Calculated properties

Q: What does DFT-PBE give for Ga3GdO6 (space group R3, rhombohedral)?
A: The volume is 11.2 A^3/atom.

Task: estimate the MACE-MPA-0 (machine-learned potential) result for HfNbTi2O8 (space group Pmmm) (+2% biaxial strain in the (100) plane).
Answer: volume 12.0 A^3/atom

Task: estimate the GFN1-xTB (tight binding) result for ordered Sn0.25Si0.25Ge0.5 (space group Cm, monoclinic) ((100)-plane biaxial strain: -3%).
Answer: volume 24.6 A^3/atom

Q: What does SevenNet-l3i5 (machine-learned potential) give for Cu2O4SnZn (space group P-3m1, trigonal)?
A: The volume is 13.7 A^3/atom.

Task: estimate the PET-MAD-S 1.6 (machine-learned potential) result for Ru3Mo (space group Pmmm).
Answer: volume 14.1 A^3/atom

Q: What does DFT-PBEsol give for O4TaTi (space group Cmmm, orthorhombic) ((100)-plane biaxial strain: -1%)?
A: The volume is 10.9 A^3/atom.

Task: estimate the DFT-r2SCAN result for GaInSiGeO7 (space group P1).
Answer: volume 11.4 A^3/atom

Q: What does DFT-PBE give for Li4P2Sr (space group R-3m, rhombohedral)?
A: The volume is 18.0 A^3/atom.

Task: estimate the MACE-MPA-0 (machine-learned potential) result for CdPb6Se2Te5 (space group R3m).
Answer: volume 43.5 A^3/atom

Q: What does DFT-PBEsol give for FHg2 (space group P-3m1, trigonal)?
A: The volume is 18.3 A^3/atom.

Q: What does MACE-MPA-0 (machine-learned potential) give for BiGe2KO6 (space group I-42m, tetragonal)?
A: The volume is 11.5 A^3/atom.

Task: estimate the SevenNet-0+D3(BJ) (machine-learned potential) result for cubic CsGeI3.
Answer: volume 40.7 A^3/atom
When CsGeI3 (R3m) is measured, the volume is 42.79 Å³/atom (293 K, diffraction).

Task: estimate the MACE-MPA-0 (machine-learned potential) result for HfZrN2O (space group Cm) (+3% biaxial strain in the (010) plane).
Answer: volume 12.8 A^3/atom

Task: estimate the revPBE+D3(BJ) result for BaMgSeTe (space group R3m).
Answer: volume 30.0 A^3/atom

Q: What does PET-OMat-S (machine-learned potential) give for BaPb (space group Cmcm, orthorhombic)?
A: The volume is 43.0 A^3/atom.

Task: estimate the DFT-PBE result for Ag3Au8Cu (space group C222, orthorhombic).
Answer: volume 20.3 A^3/atom

Task: estimate the rVV10 result for IrOsSe4 (space group P2/m, monoclinic).
Answer: volume 21.2 A^3/atom

Task: estimate the DFT-PBEsol result for GaSn (space group I-4m2, tetragonal).
Answer: volume 22.5 A^3/atom

Q: What does DFT-PBEsol give for FeMn3NiPd3 (space group Imm2, orthorhombic) (-1.5% axial strain in the [100] direction) (remark: not the ground state)?
A: The volume is 13.4 A^3/atom.

Task: estimate the PET-OMat-S (machine-learned potential) result for As2PbS4 (space group Pnma, orthorhombic) ((010)-plane biaxial strain: -0.75%).
Answer: volume 23.5 A^3/atom
When unstrained As2PbS4 (Pnma) is measured, the volume is 23.16 Å³/atom (diffraction).

Task: estimate the MACE-MPA-0 (machine-learned potential) result for h-MgO (space group P63/mmc, hexagonal).
Answer: volume 11.2 A^3/atom
In the lab, MgO (Fm-3m) shows a volume of 9.35 Å³/atom (300 K, diffraction).

Task: estimate the DFT-PBEsol result for ordered In0.5Ga0.5P0.5Sb0.5 (space group R3m, rhombohedral).
Answer: volume 27.1 A^3/atom

Task: estimate the DFT-PBE result for Sr2TiSnO6 (space group I4/m) (+2.4% biaxial strain in the (001) plane).
Answer: volume 13.4 A^3/atom

Task: estimate the DFT-r2SCAN result for zinc-blende BP (space group F-43m).
Answer: volume 11.7 A^3/atom
As measured, it has a volume of 11.68 Å³/atom (diffraction).

Q: What does DFT-PBE give for CuInO6Ta2 (space group R32, rhombohedral)?
A: The volume is 12.5 A^3/atom.

Q: What does DFT (LDA) give for AsClCu2 (space group P-6m2, hexagonal)?
A: The volume is 18.1 A^3/atom.

Q: What does DFT-PBE give for ordered Mg0.5Cd0.25Zn0.25Te (space group P1, triclinic)?
A: The volume is 33.6 A^3/atom.

Task: estimate the DFT-r2SCAN result for ordered Cd0.5Zn0.5S0.75Se0.25 (space group R3m, rhombohedral) (+3% axial strain in the [0001] direction).
Answer: volume 23.4 A^3/atom

Q: What does PET-MAD-S 1.6 (machine-learned potential) give for GaBSb2 (space group P3m1)?
A: The volume is 23.2 A^3/atom.

Task: estimate the DFT-PBEsol result for Co3Cu3Cd2N2 (space group P-4m2) (+0.8% biaxial strain in the (001) plane).
Answer: volume 11.4 A^3/atom

Task: estimate the GFN1-xTB (tight binding) result for InGa2AlP4 (space group R3m).
Answer: volume 22.9 A^3/atom

Task: estimate the PBE+D3(BJ) result for TiReS3Se (space group P3m1) (at 3 GPa).
Answer: volume 17.4 A^3/atom